Calculated properties

At the BLYP level, CaMn$_2$Sb$_2$ in P-3m1, no. 164 (biaxial ε$_∥$ = -2.4%, (0001) plane) shows a net magnetization of 0.00 μB per atom. According to PBE+U, Na$_2$NiF$_5$ in C2/m, no. 12 has a unit cell dimension a of 11.59 angstrom, a lattice parameter b of 5.531 angstrom, a cell parameter along the c axis of 7.084 angstrom and an interaxial angle β in the conventional cell of 115.1 deg. At the MACE-MPA-0 (machine-learned potential) level, ordered CoNiSi$_{0.5}$Ge$_{1.5}$ in Pm, no. 6 (remark: without LO-TO splitting) shows a top zone-centre optical mode of 333 1/cm. At the r2SCAN level, Zr$_4$AgCu in C2/m, no. 12 (biaxial ε$_∥$ = +2.25%, (010) plane) shows a DOS within ~0.2 eV of E$_F$ of 0.595 states/eV per atom, an elastic strain energy of 10.89 meV atom⁻¹ and an avg. in-plane stress (+ = tension) of 3.836 GPa. At the PBEsol level, ordered Zr$_{0.25}$Ti$_{0.75}$Si in Cc, no. 9 (biaxial ε$_∥$ = -0.75%, (001) plane) shows a DOS within ~0.4 eV of E$_F$ of 0.402 states/eV per atom. According to optB88-vdW, MnCo$_3$PbGa$_3$ in R3, no. 146 has a net magnetization of 0.63 μB per atom. At the PBE+D3 level, copper gallium oxide in P3m1, no. 156 (at p = 4 GPa) shows a mean atomic volume of 11.8 Å^3/atom. When CuGaO2 (R-3m) at ambient pressure is measured, the volume is 11.32 Å³/atom (diffraction). At the PET-MAD-S 1.6 (machine-learned potential) level, SrAg$_2$Si$_2$ in I4/mmm, no. 139 shows a mean atomic volume of 20.2 Å^3/atom. Measurements on it find a volume of 20.11 Å³/atom (diffraction). According to MACE-MPA-0 (machine-learned potential), ordered Si$_{0.5}$Ge$_{0.5}$ in I-4m2, no. 119 has an E$_{form}$ of 0.01 eV/atom. According to PBEsol, W$_6$RhPt in P4/mmm, no. 123 (biaxial ε$_∥$ = -1%, (001) plane) has a calculated band gap E$_g$ of 0.00 eV. At the SevenNet-l3i5 (machine-learned potential) level, Ge3Si3N8 in R3 shows a B$_0$ of 212 GPa. At the PBEsol level, ordered Hf$_{0.2}$Zr$_{0.4}$Ti$_{0.4}$N in R-3m, no. 166 (uniaxial strain ∥ [0001]: +2%) shows a mean ε$_{trans}$ of -0.566 %.